Simulation summary

At the PET-OMat-S+D3(BJ) (machine-learned potential) level, manganese monosulfide (Cmc2₁) (under uniaxial strain of +1.5% in the [100] direction) shows an average volume per atom of 21.7 Å^3/atom. When unstrained MnS (F-43m) is measured, the volume is 21.95 Å³/atom (diffraction).

At the PET-OMAD-S (machine-learned potential) level, magnesium silicon nitride (R3m) shows a formation energy per atom of -0.95 eV/atom.

According to PBE, Na2Pd3Ni3Ge4 (P6/mmm) (+1% uniaxial strain along [0001]) has an avg. transverse strain ε_T of -0.436 %.

According to PBE, a sheet of AlVSe4 (-0.75% biaxial strain in its plane) has a calculated bandgap of 0.00 eV.

At the PBE level, Mo₂HfSi₂ (I4/mmm) (remark: without LO-TO splitting) shows a highest optical phonon frequency at Γ of 521 cm-1.

At the PBEsol level, cesium strontium chloride (Cmcm) ((100) in-plane biaxial strain of +0.75%) shows an average volume per atom of 33.4 Å^3/atom.

According to AM05, AlNi₂As (Pmc2₁) ((010) in-plane biaxial strain of -3%) has an average volume per atom of 12.8 Å^3/atom.

At the LDA level, Sr2ZrRuO6 (P4/mbm) (-1% uniaxial strain along [110]) shows an avg. transverse strain ε_T of 0.281 %.

At the PBE level, stannic oxide (P6₂22) shows an average volume per atom of 23.3 Å^3/atom. Experimentally, SnO2 (P42/mnm) has a volume of 11.91 Å³/atom (diffraction).

At the r2SCAN level, NiCuSrAs₂ (I4̄m2) shows an average volume per atom of 18.5 Å^3/atom.

According to PET-OMat-S (machine-learned potential), MoRe₃O₁₂ (P4/mmm) has an arithmetic mean of the Voigt and Reuss shear moduli of 107.5 GPa, an isotropic Young's modulus in the Voigt–Reuss–Hill (VRH) scheme of 278.1 GPa, a Poisson's ratio from the Hill-averaged bulk and shear moduli of 0.294, an aggregate compressional wave velocity V_P of 7.566 km/s, a v_t (polycrystal) of 4.089 km/s and an elastic-constant Debye temperature T_D of 568.3 K.

At the PET-OMat-S+D3(BJ) (machine-learned potential) level, ordered MgSe₀.₈Te₀.₂ (I4̄m2) shows a second-order elastic constant C44 of 19.04 GPa, a Poisson's ratio from the Hill-averaged bulk and shear moduli of 0.366, an aggregate compressional wave velocity V_P of 4.321 km/s, a v_t (polycrystal) of 1.987 km/s and an elastic-constant Debye temperature T_D of 221.7 K.